First-principles data

[DFT-LDA] lutetium-doped GaN, hexagonal BN-like polymorph with planarity enforced, 16.7% cation-site doping, clamped to the wurtzite phase's (0001) plane at -1% biaxial strain, one quasi-random Ga40Lu8N48 cell (remark: not checked against measurements): lattice constant a = 3.205 Å, lattice constant c = 5.143 Å
[DFT-LDA] layered hexagonal (held flat) GaN with Gd on 41.7% of the cation sites, stress-free, one quasi-random Ga28Gd20N48 cell (remark: not checked against measurements): lattice constant a = 3.622 Å, lattice constant c = 4.791 Å
[r²SCAN] CaPtIn2 (Cmcm), axes a < c < b: lattice constant a = 4.423 Å, lattice constant b = 10.471 Å, lattice constant c = 7.838 Å [measured: a = 4.396, b = 10.438, c = 7.812 Å (single crystal, single-crystal X-ray diffraction, on the paper's own axes)]
[DFT-LDA] cubic (B1) Al0.75Sc0.25N with 12.5% Mg on the cation sublattice and 4.17% compensating vacancies on the N sublattice, stress-free, one quasi-random Al30Sc12Mg6N46 cell (remark: not checked against measurements): lattice constant a = 4.179 Å
[r²SCAN] wurtzite GaN alloyed with Zn and Ge at 16.7% and 16.7% of the cation sites, respectively, stress-free, one quasi-random Ga32Zn8Ge8N48 cell (remark: not checked against measurements): lattice constant a = 3.188 Å, lattice constant c = 5.195 Å
[r²SCAN] calcium and hafnium co-doped AlN, hexagonal BN-like polymorph with planarity enforced, 8.33% and 8.33% of cation sites respectively, stress-free, one quasi-random Al40Ca4Hf4N48 cell (remark: not checked against measurements): lattice constant a = 3.383 Å, lattice constant c = 4.298 Å
[GGA-PBEsol] wurtzite GaN with As on 2.08% of the anion sites, stress-free, Ga48N47As cell (remark: not checked against measurements): lattice constant a = 3.199 Å, lattice constant c = 5.214 Å
[GGA-PBEsol] TaC (Fm-3m): lattice constant a = 4.441 Å [measured: a = 4.455 Å (B1 (NaCl), MC_x)]
[r²SCAN+rVV10] zinc blende GaN with Mg on 16.7% of the cation sites and Nb on 8.33% of the cation sites, stress-free, one quasi-random Ga36Mg8Nb4N48 cell (remark: not checked against measurements): lattice constant a = 4.555 Å
[r²SCAN+rVV10] wurtzite Al0.75Sc0.25N with Mg on 8.33% of the cation sites and Ti on 8.33% of the cation sites, stress-free, one quasi-random Al28Sc12Ti4Mg4N48 cell (remark: not checked against measurements): lattice constant a = 3.270 Å, lattice constant c = 4.978 Å
[r²SCAN] LaRhSi3 (I4mm): lattice constant a = 4.272 Å, lattice constant c = 9.868 Å [measured: a = 4.269, c = 9.829 Å (BaNiSn3 type, powder x-ray diffraction)]
[r²SCAN+rVV10] wurtzite Al0.500Mg0.250Hf0.250N, 180° domain wall, (11-20) wall plane, the armchair inversion boundary, one random arrangement of 240 sites: lattice constant a (of a single domain) = 3.318 Å, lattice constant c (of a single domain) = 4.981 Å
[r²SCAN+rVV10] La-substituted AlN (layered hexagonal, no buckling allowed, 8.33 cation% La in total, packed plane by plane into adjoining basal planes), stress-free, Al44La4N48 cell (remark: not checked against measurements): lattice constant a = 3.367 Å, lattice constant c = 4.350 Å
[DFT-LDA] polar Pca2₁ phase of HfO2 with 3.12 cat.% Sr and compensating vacancies on 1.56% of O sites, (001) film at -1% biaxial strain, one quasi-random Hf31SrO63 cell (remark: not checked against measurements): lattice constant a = 5.141 Å, lattice constant b = 4.932 Å, lattice constant c = 5.055 Å
[DFT-LDA] rock salt GaN with compensating vacancies on 2.08% of the cation sites and compensating vacancies on 2.08% of the N sites, stress-free, Ga47N47 cell: lattice constant a = 4.193 Å
[HSE] Sc,Nb-codoped polar orthorhombic ZrO2 (Pca2₁) with 12.5% Sc and 12.5% Nb on the cation sites, stress-free, one quasi-random Zr24Sc4Nb4O64 cell (remark: not checked against measurements): lattice constant a = 5.255 Å, lattice constant b = 5.024 Å, lattice constant c = 5.059 Å
[r²SCAN] IrCuAl2 (Cmme), axes a < c < b: lattice constant a = 5.072 Å, lattice constant b = 8.056 Å, lattice constant c = 5.204 Å [measured: a = 5.065 Å (X-ray powder diffraction, on the paper's own axes)]
[HSE] wz-GaN with a cation-site Y concentration of 4.17%, stress-free, one quasi-random Ga46Y2N48 cell (remark: not checked against measurements): lattice constant a = 3.210 Å, lattice constant c = 5.201 Å
[GGA-PBEsol] hexagonal TiS (P-6m2): lattice constant a = 3.221 Å, lattice constant c = 3.185 Å [measured: a = 3.287, c = 3.21 Å (powder)]
[r²SCAN+rVV10] perovskite cell of 4 SrTiO3 units with co-substitution of 1 Ti by Mg and 2 Sr by La, lowest arrangement found, stress-free, space group P1, pseudocubic axes a ≤ b ≤ c (remark: not checked against measurements): lattice constant a = 3.910 Å, lattice constant b = 3.911 Å, lattice constant c = 3.912 Å, volume per formula unit = 59.82 Å³, mean bond angle at the anions that join octahedra = 163.4 degrees, largest deviation of a cell angle from 90° = 0.3 degrees
[r²SCAN] orthorhombic IrIn3 (Pnma), axes c < a < b: lattice constant a = 7.483 Å, lattice constant b = 8.358 Å, lattice constant c = 5.350 Å [measured: a = 7.456, b = 8.314, c = 5.313 Å (single crystal, 295 K, single-crystal X-ray diffraction, on the paper's own axes)]
[r²SCAN] orthorhombic LuIrSi (Pnma), axes b < a < c: lattice constant a = 6.668 Å, lattice constant b = 4.142 Å, lattice constant c = 7.386 Å [measured: a = 6.64, b = 4.129, c = 7.426 Å (diffraction, on the paper's own axes)]
[DFT-LDA] TiO2:Zr (rutile, 2 Zr_Ti in 8 f.u.), one quasi-random cell, stress-free, space group P1, the ideal rutile cell's axes a ≤ b (remark: not checked against measurements): lattice constant a = 4.623 Å, lattice constant b = 4.623 Å, lattice constant c = 2.997 Å, volume per formula unit = 32.03 Å³, largest deviation of a cell angle from 90° = 0.1 degrees
[r²SCAN+rVV10] polar orthorhombic (Pca21) HfO2 with Gd on 6.25% of the cation sites and compensating vacancies on 1.56% of the O sites, (111) film at +2% biaxial strain, one quasi-random Hf30Gd2O63 cell (remark: not checked against measurements): lattice constant a = 5.293 Å, lattice constant b = 5.081 Å, lattice constant c = 5.110 Å
[r²SCAN] sphalerite-structure AlN:(Mg,Ta) with 25 at.% Mg and 12.5 at.% Ta relative to all cations, stress-free, one quasi-random Al30Mg12Ta6N48 cell (remark: not checked against measurements): lattice constant a = 4.512 Å
[GGA-PBEsol] RP-structured Sr3Zr2O7, stress-free, space group Cmc21, the ideal Ruddlesden-Popper cell's axes a ≤ b: lattice constant a = 4.103 Å, lattice constant b = 4.103 Å, lattice constant c = 20.772 Å, volume per formula unit = 174.84 Å³
[GGA-PBEsol] LaAlO3 (perovskite), (001) film at -2% biaxial strain, space group I4/mcm, pseudocubic axes a ≤ b (remark: not checked against measurements): lattice constant a = 3.704 Å, lattice constant b = 3.704 Å, lattice constant c = 3.850 Å, volume per formula unit = 52.82 Å³, mean bond angle at the anions that join octahedra = 169.9 degrees
[DFT-LDA] a (110) superlattice of rutile TiO2 and ZrO2, 1 and 1 cation planes in turn, stress-free, space group Pc, the ideal rutile cell's axes a ≤ b (remark: not checked against measurements): lattice constant a = 4.711 Å, lattice constant b = 4.711 Å, lattice constant c = 3.102 Å, volume per formula unit = 34.41 Å³, largest deviation of a cell angle from 90° = 1.3 degrees
[DFT-LDA] neodymium-doped GaN, hexagonal BN-like polymorph with planarity enforced, 16.7% cation-site doping, stress-free, one quasi-random Ga40Nd8N48 cell (remark: not checked against measurements): lattice constant a = 3.411 Å, lattice constant c = 4.829 Å
[r²SCAN] wurtzite GaN with Zn on 12.5% of the cation sites and Hf on 12.5% of the cation sites, stress-free, one quasi-random Ga36Zn6Hf6N48 cell (remark: not checked against measurements): lattice constant a = 3.249 Å, lattice constant c = 5.212 Å
[r²SCAN+rVV10] wurtzite AlN alloyed with Be and Ti at 12.5% and 12.5% of the cation sites, respectively, stress-free, one quasi-random Al36Be6Ti6N48 cell (remark: not checked against measurements): lattice constant a = 3.111 Å, lattice constant c = 4.895 Å
[r²SCAN] C49 ZrSi2: lattice constant a = 3.688 Å, lattice constant b = 14.8653 Å, lattice constant c = 3.6664 Å [measured: a = 3.697, b = 14.74, c = 3.666 Å (powder, Debye-Scherrer X-ray diffraction, on the paper's own axes)]